Simulation summary

PET-OMat-S (machine-learned potential) predicts that GaMnInF6 (P312, #149) (under biaxial strain of -3% in the (0001) plane) (remark: without LO-TO splitting) has a maximum zone-center phonon frequency (no LO-TO splitting) of 474 cm⁻¹.
DFT-PBEsol predicts that Cd5Se3Te2 (R3m, #160) (remark: doubtful: the gap is so narrow that the bands may be crossed or inverted) has a theoretical electronic band gap of 0.1 eV. As measured, CdSe0.6Te0.4 (hexagonal, P63mc) has a band gap of 1.55 eV (film, optical absorption).
DFT-PBEsol predicts that IrCoRuW (Pmmm, #47) has a min. optical phonon freq. at Γ (imag. as negative) of 98.27 cm⁻¹.
DFT-PBEsol predicts that B2NSb (I-42d) has a formation energy per atom of 0.3 eV/atom.
DFT-r2SCAN gives Tl3VO4 (Imm2) (+1.5% uniaxial strain along [100], other dimensions held) a min. optical phonon freq. at Γ (imag. as negative) of 22.40 cm⁻¹, an average high-frequency dielectric constant of 5.121 and a polarization-averaged long-wavelength refractive index of 2.263.
DFT-HSE06 gives LaPdIn2Si (Imm2) an average DOS within approximately ±0.2 eV of the Fermi level of 0.197 states/eV per atom.
DFT-PBEsol predicts that Zn7Se4S2Te (Cm, #8) (remark: without LO-TO splitting) has a maximum zone-center phonon frequency (no LO-TO splitting) of 321 cm⁻¹.
DD-RSH-CAM predicts that MgBaPH (P3m1, #156) has a theoretical electronic band gap of 2.7 eV.
PET-MAD-S 1.6 (machine-learned potential) predicts that Al2Ga2InAs5 (I-4m2, #119) has a min. optical phonon freq. at Γ (imag. as negative) of 53.92 cm⁻¹.
AM05 gives Al2GaInO6 (R-3, #148) (uniaxial strain ∥ [0001]: -0.5%) a theoretical minimum direct energy gap of 3.526 eV.
SevenNet-0 (machine-learned potential) predicts that InMgBr2Cl (P4/mmm, #123) (uniaxial strain ∥ [110]: +3%) (remark: without LO-TO splitting) has a maximum zone-center phonon frequency (no LO-TO splitting) of 284 cm⁻¹.
DFT-PBEsol gives Sr6As3P (Cm, #8) a mean interatomic distance between phosphorus and its 8 nearest neighbouring atoms of 3.210 Å and a mean interatomic distance between arsenic and its 8 nearest neighbouring atoms of 3.234 Å.
HSE06+BSE gives MgHfN2 (I-42d) a refractive index at 589 nm including excitonic effects of 2.466.
DFT-PBEsol gives ScAsS3Se (P1, #1) a bulk modulus B of 26 GPa.
HISS gives GaAl3P3Sb (Cm) (-3% uniaxial strain along [010]) a theoretical electronic band gap of 1.1 eV.
DFT-PBEsol gives GaCsPH (P3m1, #156) a bulk modulus B of 39 GPa.
MACE-MPA-0 (machine-learned potential) gives Ba2As (I4/mmm, #139) a cell volume per atom of 39 Å³/atom. In experiments on Ba2As (I4/mmm), the volume is 38.07 Å³/atom (diffraction).
DFT-r2SCAN gives BiLa3Se3 (C2/m, #12) a reciprocal of the direction-averaged inverse hole effective mass of 0.414 mₑ.
rVV10 predicts that PtSnS2TeSe (C2/m, #12) (uniaxial strain ∥ [010]: +1.2%) has an average DOS within approximately ±0.4 eV of the Fermi level of 0.201 states/eV per atom, a strain energy E_s of 0.963 meV per atom and a uniaxial stress (+ tensile, − compressive) of 0.963 GPa.
SevenNet-0 (machine-learned potential) gives DyLuO4 (Cm, #8) (remark: doubtful: it relaxed to a cell whose proportions differ from the given one's by over 8%) a bulk modulus B of 129 GPa.
DFT-PBEsol predicts that Cu2Mg2Eu3P4 (P-3m1, #164) (remark: without LO-TO splitting) has a maximum zone-center phonon frequency (no LO-TO splitting) of 360 cm⁻¹.
AM05 gives gamma-CuTi-type AgTi (remark: doubtful) an average DOS within approximately ±0.2 eV of the Fermi level of 0.570 states/eV per atom and an average band velocity magnitude at E_F of 2.440 10⁵ m/s.
DFT (LDA) gives MnK2I5Br (I4mm, #107) a cell volume per atom of 34 Å³/atom.
r2SCAN+SOC gives Sc2LaCs3S6 (Cm, #8) (remark: doubtful: it includes the strain energy of another functional's geometry) a formation energy per atom of -2.0 eV/atom.
DFT-r2SCAN gives Au2NbZr5 (P-4m2, #115) a formation energy per atom of -0.3 eV/atom.
optPBE-vdW predicts that Cd2SrTeO6 (R-3, #148) (remark: doubtful) has a reciprocal of the direction-averaged inverse hole effective mass of 3.314 mₑ.
DFT-r2SCAN predicts that PtSrO3 (Cmcm, #63) (remark: without LO-TO splitting) has a maximum zone-center phonon frequency (no LO-TO splitting) of 635 cm⁻¹.
DFT-PBEsol gives VNbLu2O8 (I-4, #82) a m_e* of 2.78 mₑ.
DFT-r2SCAN predicts that BeCN2 (I-4m2, #119) (under biaxial strain of +1.5% in the (001) plane) has a lattice strain perpendicular to the (001) planes of -0.532 %.
DFT-PBEsol predicts that ThCs2Br5I (I4mm, #107) has a cell volume per atom of 40 Å³/atom.
DFT-r2SCAN predicts that SnIrRuMg (Imm2, #44) has an average DOS within approximately ±0.4 eV of the Fermi level of 0.398 states/eV per atom.
SevenNet-0 (machine-learned potential) gives L12 Fe3Ge (ε = -3% along [111], all other strain components zero) a strain energy E_s of 9.313 meV per atom and a uniaxial stress (+ tensile, − compressive) of -8.587 GPa.